Co5Y [P6/mmm, no. 191]
functional: DFT (PBEsol)
cell volume per atom: 13.1 Å³/atom
measured: volume = 14.06 Å³/atom (diffraction)

TiZnPt10P2 [I4/mmm]
functional: optPBE-vdW
cell volume per atom: 15.7 Å³/atom

Mg2SiGeP2As2 [C2, no. 5], C2 atomic arrangement with 50% mixed pairs
functional: PET-OMat-S+D3(BJ) (machine-learned potential)
cell volume per atom: 22.4 Å³/atom

NaSrGeNbO6 [F-43m, no. 216]
functional: BEEF-vdW
cell volume per atom: 11.9 Å³/atom

Cu3NiTi4 [Pmm2, no. 25]
functional: DFT (PBEsol)
cell volume per atom: 13.6 Å³/atom

Rh4SrP3 [P4/mmm, no. 123]
functional: DFT (PBEsol)
cell volume per atom: 16.2 Å³/atom

Cu2SrO2 [I41/amd, no. 141], biaxial ε_∥ = +1.5%, (110) plane
functional: PET-OMAD-S (machine-learned potential)
cell volume per atom: 14.4 Å³/atom

MgCu2O3 [Pmmn]
functional: MACE-MPA-0 (machine-learned potential)
cell volume per atom: 10.4 Å³/atom
measured: volume = 9.94 Å³/atom (diffraction)

Be4Cd2Se3Te3 [P3m1, no. 156]
functional: DFT (PBEsol)
cell volume per atom: 23.1 Å³/atom

B2 AuTi [Pm-3m, no. 221], P = 2.5 GPa
functional: r2SCAN+rVV10
cell volume per atom: 16.9 Å³/atom
measured: AuTi (Pm-3m) at ambient pressure: volume = 17.23 Å³/atom (diffraction)

Mo4Zr4SiGe3 [Pm, no. 6]
functional: r2SCAN+SOC
cell volume per atom: 17.3 Å³/atom

Ni4ZrMg [F-43m, no. 216]
functional: DFT-LDA
cell volume per atom: 12.6 Å³/atom

Sc2HfPd [P4/mmm]
functional: vdW-DF-cx
cell volume per atom: 19.8 Å³/atom

TiWAs [P-62m]
functional: LAK
cell volume per atom: 15.8 Å³/atom

RuSc6Te2 [P-62m, no. 189]
functional: OFR2
cell volume per atom: 21.6 Å³/atom

CuPN2 [I-42d, no. 122]
functional: MS0
cell volume per atom: 9.5 Å³/atom